crystal & symmetry & theory & remark & result & expt. \\
\hline
CrCaF$_{4}$ & I4/mcm, No. 140 & DFT-HSE06 & - & computed least direct gap 5.00 eV & - \\
CsSm$_2$CuS$_4$ & Cmcm & r²SCAN+rVV10 & 4f levels left out & computed least direct gap 1.11 eV & - \\
MnMoF6 & P-1 & DFT-HSE06 & - & computed least direct gap 2.35 eV & - \\
LuRb$_{3}$F$_{6}$ & C2/m, No. 12 & DFT-r2SCAN & - & computed least direct gap 5.82 eV & - \\
CeAgVO5 & C2/c & DFT-HSE06 & - & computed least direct gap 3.31 eV; computed band gap with spin-orbit coupling 3.09 eV; computed least direct gap with spin-orbit coupling 3.17 eV & - \\
YbSr$_{4}$F$_{10}$ & I4/mmm, No. 139 & DFT-HSE06 & - & computed least direct gap 2.30 eV; computed band gap with spin-orbit coupling 1.63 eV; computed least direct gap with spin-orbit coupling 1.66 eV & - \\
Cu$_{3}$Ba$_{2}$O$_{5}$ & Cmmm, No. 65 & DFT-HSE06 & - & computed least direct gap 2.97 eV & - \\
YInSnCl6 & P312 & DFT-HSE06 & - & computed least direct gap 4.06 eV; computed band gap with spin-orbit coupling 3.87 eV; computed least direct gap with spin-orbit coupling 4.00 eV & - \\
K$_{3}$HBr$_{2}$ & P$\bar{3}$m1, No. 164 & DFT-HSE06 & - & computed least direct gap 5.06 eV; computed band gap with spin-orbit coupling 4.60 eV & - \\
C13H10ClNO & P-1 & r²SCAN+rVV10 & - & computed least direct gap 3.26 eV & - \\
AgMnF4·4H2O & P21/m & r²SCAN+U+rVV10 & - & computed least direct gap 0.16 eV & - \\
Ba3Hf2O5S2 & I4/mmm & DFT-r2SCAN & - & computed least direct gap 3.05 eV; computed band gap with spin-orbit coupling 2.90 eV & - \\
La2Hf2O7 & Cmc21 & DFT-HSE06 & - & computed least direct gap 5.67 eV; computed band gap with spin-orbit coupling 5.63 eV; computed least direct gap with spin-orbit coupling 5.63 eV & La2Hf2O7 (Fd-3m): band gap = 5.6 eV (film, photoconductivity) \\
CrCuBaSe$_{3}$ & P2$_{1}$/m, No. 11 & DFT-HSE06 & - & computed least direct gap 1.07 eV & - \\
ThCe$_{2}$S$_{5}$ & Pnma, No. 62 & DFT-r2SCAN & - & computed least direct gap 0.60 eV; computed band gap with spin-orbit coupling 0.56 eV & - \\
SbO$_{2}$H$_{5}$Cl$_{6}$ & C2/c, No. 15 & DFT-HSE06 & - & computed least direct gap 3.18 eV; computed band gap with spin-orbit coupling 3.18 eV; computed least direct gap with spin-orbit coupling 3.18 eV & - \\
BaAgSe$_{2}$O$_{8}$ & P$\bar{1}$, No. 2 & DFT-HSE06 & - & computed least direct gap 2.38 eV & - \\
MgGaVO4 & No. 91 & DFT-HSE06 & - & computed least direct gap 3.09 eV & - \\
PtMgPr$_{2}$O$_{6}$ & P2$_{1}$/c, No. 14 & DFT-HSE06 & 4f levels left out & computed least direct gap 3.89 eV; computed band gap with spin-orbit coupling 3.79 eV; computed least direct gap with spin-orbit coupling 3.79 eV & - \\
VGaNa$_{2}$F$_{8}$ & Cmmm, No. 65 & DFT-HSE06 & - & computed least direct gap 3.69 eV & - \\
AgGa$_{2}$O$_{6}$P & C2/c, No. 15 & DFT-r2SCAN & - & computed least direct gap 2.72 eV & - \\
C$_{13}$H$_{12}$O$_{2}$S$_{2}$ & P$\bar{1}$, No. 2 & DFT-HSE06 & - & computed least direct gap 4.39 eV; computed band gap with spin-orbit coupling 4.34 eV & - \\
VTe4O12 & P1 & DFT-HSE06 & - & computed least direct gap 2.61 eV; computed band gap with spin-orbit coupling 2.57 eV & - \\
InMgLaTe$_{3}$ & Cmcm, No. 63 & DFT-HSE06 & - & computed least direct gap 1.81 eV; computed band gap with spin-orbit coupling 1.63 eV; computed least direct gap with spin-orbit coupling 1.72 eV & - \\
Ga$_{2}$S$_{3}$ & I4$_{1}$md, No. 109 & DFT-HSE06 & - & computed least direct gap 3.75 eV; computed band gap with spin-orbit coupling 3.73 eV & Ga2S3 (Cc): band gap = 3.2 eV; Ga2S3 (monoclinic, Cc): band gap = 3.05 eV (single crystal, 300 K, thermoreflectance) \\
HgSrF$_{6}$ & R$\bar{3}$m, No. 166 & DFT-r2SCAN & - & computed least direct gap 1.05 eV; computed band gap with spin-orbit coupling 0.96 eV & - \\
In2Te3 & Cm & DFT-HSE06 & - & computed least direct gap 1.09 eV; computed band gap with spin-orbit coupling 0.55 eV; computed least direct gap with spin-orbit coupling 1.02 eV & In2Te3 (F-43m): smallest direct gap = 1.14 eV (298 K); In2Te3 (sphalerite, high-temperature, F-43m): band gap = 1.0 eV (298 K, approximate) \\
CeTlSiS$_{4}$ & P$\bar{1}$, No. 2 & r²SCAN+rVV10 & - & computed least direct gap 0.99 eV; computed band gap with spin-orbit coupling 0.91 eV & - \\
Ho$_{2}$OSeF$_{2}$ & P6$_{3}$/m, No. 176 & DFT-HSE06 & 4f levels left out & computed least direct gap 3.90 eV & - \\
Er$_{2}$O$_{2}$Se & P$\bar{3}$m1, No. 164 & DFT-HSE06 & 4f levels left out & computed least direct gap 3.23 eV & - \\
Co$_{2}$Li$_{3}$H$_{9}$ & P6$_{3}$/mmc, No. 194 & DFT-HSE06 & - & computed least direct gap 3.51 eV; computed band gap with spin-orbit coupling 3.38 eV & - \\
SnFe$_{2}$Br$_{6}$Cl$_{2}$ & P$\bar{3}$, No. 147 & r²SCAN+U+rVV10 & - & computed least direct gap 1.63 eV; computed band gap with spin-orbit coupling 1.43 eV & - \\